{"compound": "monoclinic Bi₆TiO₁₆P₂", "space_group": "C2, no. 5", "method": "HSE06 hybrid DFT", "theoretical E_g (direct) [eV]": 4.18, "calculated density [g/cm3]": 7.66, "E_hull (compound itself excluded from the hull) [meV/atom]": -12}
{"compound": "CdAlSbTe", "space_group": "R3m", "method": "HSE06 hybrid DFT", "theoretical E_g (direct) [eV]": 1.70, "bandgap calculated with spin–orbit coupling (SOC) [eV]": 1.45}
{"compound": "spinel In₂MgS₄", "method": "HSE06 hybrid DFT", "theoretical E_g (direct) [eV]": 2.75, "bandgap calculated with spin–orbit coupling (SOC) [eV]": 2.73}
{"compound": "MgInGaSe4", "space_group": "I-4", "method": "HSE06 hybrid DFT", "theoretical E_g (direct) [eV]": 2.52}
{"compound": "rock-salt ZnO", "space_group": "Fm-3m, no. 225", "experimental value": "ZnO (hexagonal, P63mc): band gap 3.3 eV", "method": "HSE06 hybrid DFT", "theoretical E_g (direct) [eV]": 3.96}
{"compound": "tetragonal Hf₃Ra₄O₁₀", "space_group": "I4/mmm, no. 139", "method": "HSE06 hybrid DFT", "theoretical E_g (direct) [eV]": 5.25}
{"compound": "chalcopyrite CuGaTe2", "space_group": "I-42d", "experimental value": "band gap 1.24 eV (chalcopyrite), band gap 1.2 eV (chalcopyrite, 300 K)", "method": "HSE06 hybrid DFT", "theoretical E_g (direct) [eV]": 1.32, "bandgap calculated with spin–orbit coupling (SOC) [eV]": 1.07}
{"compound": "NaNbO2", "space_group": "P63/mmc", "method": "HSE06 hybrid DFT", "theoretical E_g (direct) [eV]": 2.41, "bandgap calculated with spin–orbit coupling (SOC) [eV]": 2.27}
{"compound": "berlinite (AlPO4)", "space_group": "P3121", "method": "HSE06 hybrid DFT", "theoretical E_g (direct) [eV]": 7.80}
{"compound": "orthorhombic CuPS", "space_group": "Pnma, no. 62", "method": "HSE06 hybrid DFT", "theoretical E_g (direct) [eV]": 0.74}
{"compound": "orthorhombic antiperovskite Sr₃SiO", "experimental value": "optical gap 0.84 eV (from a Tauc plot for a direct gap, at room temperature, by diffuse reflectance, on a pressed powder)", "method": "HSE06 hybrid DFT", "theoretical E_g (direct) [eV]": 0.76}
{"compound": "CaMg2As2", "space_group": "P-3m1", "method": "HSE06 hybrid DFT", "theoretical E_g (direct) [eV]": 2.42, "bandgap calculated with spin–orbit coupling (SOC) [eV]": 1.84}
{"compound": "trigonal VIn₂Se₄", "space_group": "P-3m1, no. 164", "method": "HSE06 hybrid DFT", "theoretical E_g (direct) [eV]": 1.15}
{"compound": "orthorhombic MgBaF₄", "space_group": "Cmc2₁, no. 36", "experimental value": "optical gap 9.5 eV (absorption onset from transmission and excitation spectra)", "method": "HSE06 hybrid DFT", "theoretical E_g (direct) [eV]": 9.33, "bandgap calculated with spin–orbit coupling (SOC) [eV]": 9.28}
{"compound": "tetragonal GaCu₂BS₄", "space_group": "I-4, no. 82", "method": "HSE06 hybrid DFT", "theoretical E_g (direct) [eV]": 3.05}
{"compound": "orthorhombic Hf₃Ca₄O₁₀", "space_group": "Cmce, no. 64", "method": "r2SCANh", "theoretical E_g (direct) [eV]": 5.00, "calculated density [g/cm3]": 5.649, "E_hull (compound itself excluded from the hull) [meV/atom]": 259}
{"compound": "CuAu-I ordered InGaAs2", "space_group": "P-4m2", "experimental value": "Ga0.5In0.5As (alloy, F-43m): band gap 0.75 eV", "method": "HSE06 hybrid DFT", "theoretical E_g (direct) [eV]": 0.71}
{"compound": "orthorhombic InScS₃", "space_group": "Cmc2₁, no. 36", "method": "r2SCANh", "theoretical E_g (direct) [eV]": 2.85, "bandgap calculated with spin–orbit coupling (SOC) [eV]": 2.77, "calculated density [g/cm3]": 3.539, "E_hull (compound itself excluded from the hull) [meV/atom]": 41}
{"compound": "Si2Se", "space_group": "Imma", "method": "r2SCAN meta-GGA", "theoretical E_g (direct) [eV]": 0.22}
{"compound": "rhombohedral In₂Cd₃Se₆", "space_group": "R3, no. 146", "method": "HSE06 hybrid DFT", "theoretical E_g (direct) [eV]": 1.68, "bandgap calculated with spin–orbit coupling (SOC) [eV]": 1.55}
{"compound": "cubic Rb₃HTe", "space_group": "Pm-3m, no. 221", "method": "HSE06 hybrid DFT", "theoretical E_g (direct) [eV]": 3.56}
{"compound": "monoclinic SnCdAg₂Te₃S", "space_group": "Cm, no. 8", "method": "HSE06 hybrid DFT", "theoretical E_g (direct) [eV]": 0.61}
{"compound": "In2GeTe4", "space_group": "I-4", "method": "HSEsol", "theoretical E_g (direct) [eV]": 1.69, "calculated density [g/cm3]": 5.43, "E_hull (compound itself excluded from the hull) [meV/atom]": 106}
{"compound": "anti-Ruddlesden-Popper Ba4Sb2O", "space_group": "I4/mmm", "method": "HSE06 hybrid DFT", "theoretical E_g (direct) [eV]": 1.19}
{"compound": "monoclinic MnBi₃O₇", "space_group": "Pm, no. 6", "method": "r2SCAN+U", "theoretical E_g (direct) [eV]": 0.39}
{"compound": "monoclinic AgIBr₄", "space_group": "C2/c, no. 15", "method": "HSE06 hybrid DFT", "theoretical E_g (direct) [eV]": 2.90, "calculated density [g/cm3]": 3.80, "E_hull (compound itself excluded from the hull) [meV/atom]": 10}
{"compound": "zinc-blende GeSi", "experimental value": "Si0.5Ge0.5 (alloy, amorphous): optical gap 1.45 eV (film, hydrogenated a-Si,Ge:H, about 50 at.% Ge, glow discharge, Tauc plot)", "method": "HSE06 hybrid DFT", "theoretical E_g (direct) [eV]": 2.54, "bandgap calculated with spin–orbit coupling (SOC) [eV]": 1.03}
{"compound": "tetragonal InAgSiS₄", "space_group": "I-4, no. 82", "method": "HSE06 hybrid DFT", "theoretical E_g (direct) [eV]": 3.29, "calculated density [g/cm3]": 3.68, "E_hull (compound itself excluded from the hull) [meV/atom]": 4}
{"compound": "monoclinic PS₂", "space_group": "P2₁, no. 4", "method": "HSE06 hybrid DFT", "theoretical E_g (direct) [eV]": 2.37}
{"compound": "rock-salt SnTe", "experimental value": "band gap 0.18 eV (rock salt)", "method": "HSE06 hybrid DFT", "theoretical E_g (direct) [eV]": 0.17}
{"compound": "K2LiSb", "space_group": "Cmcm", "method": "HSE06 hybrid DFT", "theoretical E_g (direct) [eV]": 1.62}
{"compound": "inverse perovskite Sr₃SbN", "experimental value": "band gap 1.15 eV (powder, diffuse reflectance)", "method": "HSE06 hybrid DFT", "theoretical E_g (direct) [eV]": 0.97}